Compound; Symmetry; Case; Functional; Remark; Result; experiment
Co2FeAl; Fm-3m; In substituting for Co, 1 in 16; vdW-DF2; doubtful; DOS near EF (about ±0.4 eV) 0.724 states/eV per atom; -
trigonal RhCoNiAl3; P3m1, No. 156; (11-20) face, 4.1 Å slab; DFT-r2SCAN; doubtful; vacuum work function 4.9 eV; -
hexagonal Pb7F12Br2; P-6, No. 174; Pb-site Sn (Sn_Pb) (4-fold site), 1/14 substitution; DSH+SOC; -; "calculated maximum bandgap in the neighbourhood of the Fermi energy 5.220 eV; calculated energy gap between occupied and unoccupied states 5.220 eV"; -
monoclinic NaTi5Se8; C2/m, No. 12; neutral Na self-interstitial (Na_i), 28 atoms/cell; DFT-PBEsol; -; DOS near EF (about ±0.4 eV) 0.631 states/eV per atom; -
orthorhombic RbI3; Pnma, No. 62; (010) face, 13.1 Å slab; DFT-HSE06; -; electron affinity (EA) 3.7 eV; -
monoclinic TiAl6; C2/m, No. 12; neutral missing Ti atom (v_Ti), 56 atoms/cell; DFT-PBEsol; -; DOS near EF (about ±0.4 eV) 0.605 states/eV per atom; -
orthorhombic BaMg2S3; Immm, No. 71; -; DFT-PBEsol; -; lowest optical phonon frequency at Γ (imaginary shown as negative) 70.59 cm-1; -
trigonal In3Al3As5Sb; P3m1, No. 156; neutral missing Al atom (v_Al) (next to 1 As and 3 Sb), 36-atom simulation cell, with respect to the elemental phases; DFT-r2SCAN; doubtful; energy of formation 2.9 eV; -
monoclinic ordered In0.25Ga0.25Al0.5P0.5Sb0.5; Cm, No. 8; -; DFT-r2SCAN; -; "directional harmonic mean hole mass ⟨1/mh*⟩⁻¹ 0.241 m_e; maximum phonon frequency at Γ (simulation cell) 373.7 cm-1; mixing energy relative to GaAlPSb and InAlPSb in the Cm structure 25.69 meV atom⁻¹"; -
orthorhombic BaPd2AsSb; Fmmm, No. 69; -; DFT-r2SCAN; -; volume 23 A^3/atom; -
hexagonal Ca2Cu3Ga; P63/mmc, No. 194; (10-10) face, 4.6 Å slab; DFT-HSE06; -; DOS near EF (about ±0.2 eV) 0.517 states/eV per atom; -
Lu2Ge2O7; C2/m; (110) surface, 5.4 Å film; DFT-r2SCAN; -; electron affinity (EA) 3.1 eV; -
orthorhombic Ag4CuIn; Amm2, No. 38; (010) face, 7.4 Å slab; DFT-PBEsol; -; vacuum work function 4.2 eV; -
monoclinic Mg3Se2Te; Cm, No. 8; -; PBEsol+D3(BJ); -; volume 28 A^3/atom; -
orthorhombic RbNa2P; Pmmn, No. 59; -; DFT-r2SCAN; -; "Hill-averaged shear modulus GH 9.57 GPa; Hill-averaged Young's modulus 24.19 GPa; Voigt-Reuss-Hill Poisson ratio ν_VRH 0.263; speed of sound (longitudinal, polycrystalline) 3.638 km s⁻¹; isotropic aggregate VS 2.062 km s⁻¹; elastic Debye temperature θD 219.8 K"; -
ZrIn3; I4/mmm; (100) surface, 8.4 Å film; DFT-HSE06; -; calculated bandgap energy 0.0 eV; -
FePt2; I41/amd; (001) surface, 17.2 Å film; DFT (LDA); -; vacuum work function 5.2 eV; -
tetragonal Ba3LaAg4; P4/mmm, No. 123; (110) face, 8.3 Å slab; HISS; -; vacuum work function 2.5 eV; -
monoclinic VIn15; C2, No. 5; far configuration; DFT-r2SCAN; doubtful: the cell, or its vacuum, may be too small for this result; E_int of the pair (< 0 for attraction) -0.133 eV; -
monoclinic Ti2NbMo3; C2, No. 5; Mo-site Hf (Hf_Mo) (next to 6 Mo, 4 Nb and 4 Ti), 1/12 substitution; r2SCAN+rVV10; -; energy of substitution 0.7 eV; -
Ca2Zn4InGa3; C222; Sn substituting for Zn (site 1 of 3), 1 in 12; DFT-HSE06; -; DOS near EF (about ±0.4 eV) 0.263 states/eV per atom; -
tetragonal MgMnP; P4/nmm, No. 129; (100) face, 3.7 Å slab; r2SCAN+SOC; -; surface energy per unit area 1.1 J m-2; -
AlBiO4; Cmmm; neutral Al-on-Bi antisite, 24-atom cell, from the pure elements; BLYP; doubtful: it includes the strain energy of another functional's geometry; energy of formation -4.1 eV; -
Cs2Lu2Bi2S; I4/mmm; neutral Bi vacancy, 35-atom cell, from the pure elements; DFT-HSE06; doubtful: it includes the strain energy of another functional's geometry; energy of formation 2.5 eV; -
Cu8In; Immm; -; DFT-PBEsol; -; "density ρ 9.278 g/cm^3; average nearest-neighbor distance 2.496 Å; cell length a 3.700 Å; length of lattice vector b 7.755 Å; lattice constant c 7.774 Å; avg. distance from Cu to its 12 NNs 2.591 Å"; -
scheelite-type ScVO4; I41/a; -; HISS; -; calculated bandgap energy 4.8 eV; ScVO4 (I41/amd): optical gap = 3.49 eV (77 K, lowest band of the luminescence excitation spectrum)
rhombohedral Ca2LaFeO6; R-3, No. 148; Fe-site Mn (Mn_Fe), 1/4 substitution; PBEsol+DMFT; not the ground state; "maximum PM-phase persistent d-shell moment 2.922 μ_B; maximum equal-time d-shell moment 3.184 μ_B"; -
monoclinic Zn3Ta2O8; C2/c, No. 15; Zn-site Bi (Bi_Zn) (site 1 of 2), 1/6 substitution; DFT (LDA); -; "net μ_spin per cell 0.922 μ_B; largest on-site spin moment 0.433 μ_B"; -
coesite (SiO2); C2/c; Li substituting for Si (site 1 of 2), 1 in 8; DFT-PBEsol; -; energy of substitution 10.0 eV; -
monoclinic Ga2Al2NP3; Cm, No. 8; (010) face, 5.5 Å slab; DFT-r2SCAN; -; ionisation energy 5.5 eV; -
ZrOsAs; P-62m; (10-10) surface, 17.0 Å film; DFT-PBEsol; -; DOS near EF (about ±0.2 eV) 0.583 states/eV per atom; -
wolframite-type ScNbO4; -; -; BLYP; -; "calculated maximum bandgap in the neighbourhood of the Fermi energy 3.447 eV; calculated energy gap between occupied and unoccupied states 3.447 eV"; optical gap = 4.8 eV (from a fit with excitons, not a Tauc plot, at room temperature, by diffuse reflectance, on a powder)